Simulation summary

B3 beryllium selenide, (110) in-plane biaxial strain of +0.8% by TASK → theoretical min. direct gap 6.074 eV [measured: unstrained BeSe (zincblende, F-43m): smallest direct gap 5.5 eV (direct gap at zone centre)]
InAl7N8 in P3m1, on the lattice of GaAl7N8 by SCAN → theoretical min. direct gap 1.948 eV
monoclinic Ca₄H₆BrCl in C2/m by DD-RSH-CAM → theoretical min. direct gap 3.548 eV
orthorhombic GaAl₂N₃ in Imm2, pressure: 5 GPa by DD-PBE0 → theoretical min. direct gap 5.143 eV [measured: GaAl2N3 (alloy, P63mc): band gap 4.87 eV (film, optical transmittance and reflectance)]
tetragonal indium phosphate in I4₁/amd by HSE12s → theoretical min. direct gap 5.532 eV
hexagonal rubidium auride in P6̄m2, fixed CsAu cell by HSE06 hybrid DFT → theoretical min. direct gap 2.741 eV
AgBGeO4 in I-4 by GW (G0W0@PBEsol) → theoretical min. direct gap 4.555 eV
Zn2AlBiO6 in R3 by DSH → theoretical min. direct gap 3.464 eV
rhombohedral SrCaO₂ in R3̄m by mTASK → theoretical min. direct gap 5.696 eV
orthorhombic AlB₂N₃ in Cmc2₁, pressure: 12 GPa by HSE06 hybrid DFT → theoretical min. direct gap 6.077 eV
trigonal antimony sulfochloride in P3m1 by r2SCAN+D3(BJ) → theoretical min. direct gap 1.486 eV
rhombohedral Li₂B₂ZrO₆ in R3̄m by B3PW91 → theoretical min. direct gap 5.112 eV
half-Heusler HfPtGe by ωB97X → theoretical min. direct gap 6.277 eV
monoclinic Zn₂TeSe in Cm, +2.4% biaxial strain in (001), no Poisson relaxation by DFT (PBEsol) → theoretical min. direct gap 0.966 eV [measured: unstrained ZnSe0.5Te0.5 (alloy, F-43m): band gap 2.3 eV]
rhombohedral BaCdO₂ in R3̄m by r2SCAN meta-GGA (remark: doubtful: two programs disagree under PBEsol) → theoretical min. direct gap 2.751 eV
monoclinic Mg₂VN₃ in C2/c, fixed Mg₂TaN₃ cell by HSE06 hybrid DFT → theoretical min. direct gap 1.782 eV
rhombohedral tungsten disulfide, uniaxial strain ∥ [112̄0]: +2.4% by LDA (VWN) → theoretical min. direct gap 1.709 eV [measured: unstrained WS2 (3R, R3m): smallest direct gap 2.06 eV (77 K, A exciton transition energy, exciton binding not added)]
orthorhombic CaCd₂ZnO₄ in Imma by HSE06 hybrid DFT → theoretical min. direct gap 2.011 eV
Cu2CdSiS4 in Pmn21, +0.75% uniaxial strain along [010] by GW (G0W0@r2SCAN) (remark: doubtful: the differences between the cells may be largely numerical noise or rounding) → theoretical min. direct gap 1.910 eV [measured: unstrained Cu2CdSiS4 (orthorhombic, Pmn21): band gap 2.45 eV]
orthorhombic BaAl₂Se₂Te₂ in Cccm, uniaxial strain ∥ [100]: +2%, transverse dimensions constant by DD-r2SCANH+SOC → theoretical min. direct gap 3.937 eV
monoclinic In₂AlP₂As in Cm, pressure: 2 GPa by DD-RSH-CAM → theoretical min. direct gap 1.837 eV
tetragonal Ag₂HgGeS₄ in I4̄2m by HSE06 hybrid DFT → theoretical min. direct gap 1.265 eV
rhombohedral In₃Al₂Sb₂As₃ in R3m by PBE0-1/3 → theoretical min. direct gap 1.226 eV
rhombohedral Ba₂CuO₂F in R3̄m by DD-r2SCANH → theoretical min. direct gap 5.015 eV
monoclinic KAsF₄ in C2 by GW (G0W0@r2SCAN) → theoretical min. direct gap 8.611 eV
trigonal GeSi₂ in P3̄m1, pressure: 1 GPa by HSE06 hybrid DFT → theoretical min. direct gap 1.993 eV
CdHg3Zn2Se6 in P3m1 by r2SCANh → theoretical min. direct gap 0.627 eV
tetragonal NaInF₂Cl₂ in P4/mmm by HSE06 hybrid DFT → theoretical min. direct gap 4.844 eV, median of the optical transition energies 11.25 eV
monoclinic Na₂LaBiS₄ in P2/m, uniaxial strain ∥ [100]: +0.5% by DD-r2SCANH → theoretical min. direct gap 3.315 eV
rhombohedral Li₂MgCdN₂ in R3m, fixed Li₂MgZnN₂ cell by CAM-B3LYP → theoretical min. direct gap 5.231 eV
rhombohedral Al₅PAs₄ in R3m by HSE06 hybrid DFT → theoretical min. direct gap 2.879 eV
orthorhombic GaAlO₃ in Pmn2₁ by DD-PBE0 → theoretical min. direct gap 6.427 eV [measured: GaAlO3 (alloy, R-3c): band gap 6.45 eV (film, XPS energy-loss onset)]